Task: estimate the vdW-DF3-opt2 result for double perovskite Ba2NiWO6.
Answer: longitudinal acoustic velocity (vL) 5.54 km/s, shear sound velocity 3.07 km/s and Debye temperature TD 431 K

Q: What does MACE-MPA-0 (a learned potential that was trained on PBE), at its own relaxed structure and not DFT's give for CeB4 (P4/mbm)?
A: The atomic volume is 10.5 Å^3/atom.
In the lab, it shows a volume of 10.62 Å³/atom (diffraction).